Computed values

YAuTi2O6 in Pmn21 was studied in rSCAN, where its theoretical Eg^dir equals 1.603 eV.
Within HSE06@PBE, Li2TaNbO6 in R3 is found to have a theoretical Eg^dir of 6.016 eV.
Ge2Sb2Te5 in Cm (+1.2% uniaxial strain along [001]) was studied in HSE06 (remark: doubtful: the gap is so narrow that the bands may be crossed or inverted), where its theoretical Eg^dir equals 0.120 eV. Experiment gives unstrained Ge2Sb2Te5 (alloy, P-3m1) an optical gap of 0.5 eV (optical absorption edge).
MoSeTe in P-6m2 (-1% biaxial strain in the (0001) plane) was studied in HSE06@PBE, where its theoretical Eg^dir equals 1.262 eV.
Within HSE06@PBE, BCT-ZnO (pressurized to 1.5 GPa) is found to have a theoretical Eg^dir of 2.615 eV. In the lab, ZnO (wurtzite, P63mc) at ambient pressure shows a band gap of 3.2 eV.
double perovskite Sr2MgMoO6 in I4/m, #87 was studied in HSEsol, where its theoretical Eg^dir equals 3.567 eV. As measured, it has a band gap of 2.7 eV (powder, diffuse reflectance).
In2AlAs3 in P3m1 (on the lattice of In2AlP3) was studied in HSE06, where its theoretical Eg^dir equals 1.494 eV.
Within HSE06@PBE, GeSi2 in P-3m1, #164 (biaxially strained by +1% in the (0001) plane) is found to have a theoretical Eg^dir of 1.639 eV.
MgCdS2 in P3m1, #156 (pressurized to 8 GPa) was studied in WC, where its theoretical Eg^dir equals 2.252 eV.
half-Heusler TiCoSb (biaxially strained by -1% in the (111) plane) was studied in GW (G0W0@PBEsol), where its theoretical Eg^dir equals 2.148 eV.
Mg4As2O9 in P-3c1, #165 (P-3c1 site ordering, fraction of unlike pairs = 50%) was studied in HSE06+D3(BJ)-ATM, where its theoretical Eg^dir equals 4.933 eV.
Within PBE+D3(BJ), W4Se5Te3 in Cm, #8 (biaxially strained by +0.8% in the (100) plane) is found to have a theoretical Eg^dir of 0.822 eV.
Ga7Te10 in R32 (at 8 GPa) was studied in LDA, where its theoretical Eg^dir equals 0.714 eV.
Within vdW-DF, SnCdGe2N4 in Cm, #8 (keeping the SnZnGe2N4 lattice) is found to have a theoretical Eg^dir of 0.682 eV.
Within PBE+D3(BJ), WMoSSe3 in P3m1 is found to have a theoretical Eg^dir of 1.276 eV.
SnGe3O8 in C2/m was studied in HSE06@PBE, where its theoretical Eg^dir equals 2.604 eV.
Within HSE06@PBE, In3GaP4 in Amm2 (-0.75% biaxial strain in the (001) plane) is found to have a theoretical Eg^dir of 1.349 eV. Experimentally, In0.75Ga0.25P (P63mc) has a band gap of 1.6 eV (nanostructure, 10 K, photoluminescence assigned to band-to-band emission).
Mg2SnSiN4 in Pc was studied in HSE06@PBE, where its theoretical Eg^dir equals 3.375 eV.
Within HSE06, NaScZn4P4 in P2/m, #10 is found to have a theoretical Eg^dir of 0.828 eV.
ScBN2 in Cm, #8 was studied in PBEsol (remark: doubtful: the gap is so narrow that the bands may be crossed or inverted), where its theoretical Eg^dir equals 0.275 eV.
Within GW (G0W0@PBE), CdZnSeTe in Pmm2, #25 (biaxially strained by +2% in the (001) plane) is found to have a theoretical Eg^dir of 1.465 eV.
In6WO12 in R-3, #148 (biaxially strained by +0.75% in the (0001) plane) was studied in HSE06@PBE, where its theoretical Eg^dir equals 3.703 eV.
Sn3HfO8 in R-3, #148 was studied in HSE06@PBE, where its theoretical Eg^dir equals 3.393 eV.
K2Sn2Se5 in C2/c, #15 (biaxially strained by +1% in the (010) plane) was studied in PBE0@PBE, where its theoretical Eg^dir equals 2.466 eV.